DFT results

Sc3SiS2 (Immm) by SevenNet-0 (machine-learned potential) → volume per atom 18.8 Å³/atom
Ti4Ir (I4/m) by SG4 → volume per atom 15.5 Å³/atom
Ru<sub>3</sub>As<sub>2</sub> (P-3m1) by LDA → volume per atom 14.7 Å³/atom
AuCuAgS2 (P4/mmm), 1 + 1 superlattice by MS0 → volume per atom 19.5 Å³/atom
Hg<sub>5</sub>ZnSeSTe<sub>4</sub> (P3m1), superlattice, 1/1 stacking by vdW-DF3-opt2 → volume per atom 32.0 Å³/atom
MoAl<sub>5</sub> (P6<sub>3</sub>22) by BLYP → volume per atom 16.0 Å³/atom; vs observed: volume 15.43 Å³/atom (diffraction)
SnSeS (P3m1), superlattice, 2/2 stacking by rev-vdW-DF2 → volume per atom 24.7 Å³/atom
Ba<sub>2</sub>FeRuO<sub>6</sub> (Fm-3m) by HSE → volume per atom 12.8 Å³/atom